r2SCAN+D4 gives diarsenic tritelluride (R3c) an enthalpy of formation of 0.06 eV atom⁻¹. Measurements on As2Te3 (C2/m) find a formation enthalpy of -37.656 kJ/mol, or -0.078056 eV/atom (298.15 K).
r2SCAN+rVV10 predicts that Mo₂ZrO₇ (Cmmm) has an enthalpy of formation of -2.41 eV atom⁻¹.
HSE06 hybrid DFT predicts that GaBeAsTe (R3m) has a magnetic moment of 0.00 μB per atom.
r2SCAN with independent particles and HSE06's gap, where absorption reaches 1 per μm gives PdCs₃O₂ (P4₂/mnm) (gap: HSE06, wavelength: 589, thickness: 500) (remark: by direct transitions alone, 1.78 eV above the indirect gap) a photon energy at which the absorption coefficient reaches 1 μm⁻¹ of 3.29 eV.
HSE06 hybrid DFT gives mixed-valence perovskite AuCsBr₃ a calculated Eg^dir of 0.79 eV. Measurements on AuCsBr3 (I4/mmm) find a band gap of 1.6 eV (optical measurement).
r2SCAN meta-GGA predicts that Mn₂LiN₃ (Cmc2₁) has a magnetic moment of 0.00 μB per atom.
r2SCAN+U gives PdNiBa₂O₅ (C2/m) (remark: the magnetic order is undecided) a maximum on-site magnetic moment of 0.99 μB, a magnetisation μ0M of 0.02 T, a Fermi-level spin polarization magnitude of 24 % and a magnetic energy difference ΔE = E_other − EFM (lowest-energy other order) of 1 meV per magnetic atom.
HSE06 hybrid DFT predicts that Al₂CuAgSe₄ (I-42m) has a calculated Eg^dir of 1.76 eV, a calculated density of 4.83 g/cm3 and an E_hull (compound itself excluded from the hull) of 34 meV atom⁻¹.
r2SCAN+rVV10 gives Bi₄Ag₂PdLa₂ (P2₁/m) an enthalpy of formation of -0.63 eV atom⁻¹.
r2SCAN+rVV10 gives a (001)-oriented surface of SnHgGeAs₂ (Imma) a work function φ of 4.76 eV.
r2SCAN meta-GGA gives MnAl2VS5 (P2/m) a spin-spiral energy gain over the lowest collinear state of 0.0 meV per magnetic atom, a spin-spiral rotation angle per unit length of 0 ° per nm and a departure from collinearity between the closest mutually rotated neighbouring moments in the spiral of 0.00 degrees.
r2SCAN+rVV10 gives Cu3Ga2P4 (Pm) a calculated density of 4.91 g/cm3, an E_hull (compound itself excluded from the hull) of 200 meV atom⁻¹, an E_coh per atom of 3.73 eV atom⁻¹ and a density of states at the Fermi energy of 0.03 per eV per atom.
r2SCAN+rVV10 predicts that a (01-15)-oriented surface of As₇Te₇Cl₆F (R3) has a surface formation energy of 0.29 J/m2.
r2SCAN+rVV10 gives TaCoS₄ (Cm) an enthalpy of formation of -0.82 eV atom⁻¹.
r2SCAN meta-GGA gives Ni₂Co₃Fe₅ (P2/m) a magnetic moment of 2.21 μB per atom.
r2SCAN meta-GGA predicts that the (001) surface of NbV5C3 (C2/m) has a surface formation energy of 2.75 J/m2.
r2SCANh gives WHfZnO₆ (P-42₁m) an enthalpy of formation of -2.64 eV atom⁻¹.
r2SCAN+rVV10 predicts that Sr2SnWO6 (P21) has a calculated Eg^dir of 2.99 eV.
r2SCAN+rVV10 predicts that Ga₂ZnO₂ (Pnnm) has an average volume per atom of 14.2 A^3/atom.
r2SCAN+rVV10 predicts that a (311)-oriented surface of ammonium trifluorocuprate(II) (Fdd2) (remark: may be polar) has a surface formation energy of 0.49 J/m2.
r2SCAN+rVV10 gives AlPtBiSe₄ (Cm) an average volume per atom of 25.1 A^3/atom.
r2SCAN meta-GGA gives MnMo₂B₂ (P4/mbm) a modulus of rigidity (G) of 191 GPa and a Young's modulus (Y) of 466 GPa.
r2SCAN+rVV10 gives Hf₂O₃Se (C2/m) an average volume per atom of 14.8 A^3/atom.
r2SCAN+rVV10 predicts that HfGaSbO₆ (P2₁2₁2₁) has a calculated density of 7.74 g/cm3, an E_hull (compound itself excluded from the hull) of 29 meV atom⁻¹ and an E_coh per atom of 5.80 eV atom⁻¹.
r2SCAN meta-GGA gives V₄SiC₃ (P6₃/mmc) an average volume per atom of 10.1 A^3/atom.
r2SCAN+rVV10 gives AlGe₅Bi₂ (P6₃/mmc) a calculated density of 6.08 g/cm3, an E_hull (compound itself excluded from the hull) of 240 meV atom⁻¹, an E_coh per atom of 3.40 eV atom⁻¹ and a density of states at the Fermi energy of 0.38 per eV per atom.
r2SCAN meta-GGA gives a (101)-oriented surface of MnTh₂YC₃ (P4/mmm) a surface formation energy of 1.39 J/m2.
r2SCAN meta-GGA predicts that CaCu5-type Fe₅Gd has a modulus of rigidity (G) of 63 GPa and a Young's modulus (Y) of 160 GPa.
r2SCAN meta-GGA predicts that a (110)-oriented surface of K₂Se₂O₇ (C2) has a surface formation energy of 0.17 J/m2.
r2SCAN+U+rVV10 predicts that crednerite MnCuO₂ has a B0 of 134 GPa. As measured, it has a bulk modulus of 116 GPa (monoclinic distorted delafossite, powder, synchrotron XRD in diamond anvil cell).
HSE06 hybrid DFT predicts that Sr₅Ba₂Na₂Si₁₆ (P1) has a calculated band-gap energy of 1.27 eV.
HISS gives Bi₈Sm₁₃Na₁₉O₄₀ (P1) (remark: 4f levels left out) a calculated HISS band gap of 1.75 eV and a calculated difference between the lowest direct and fundamental band gaps (E_dir − Eg) in HISS of 0.02 eV.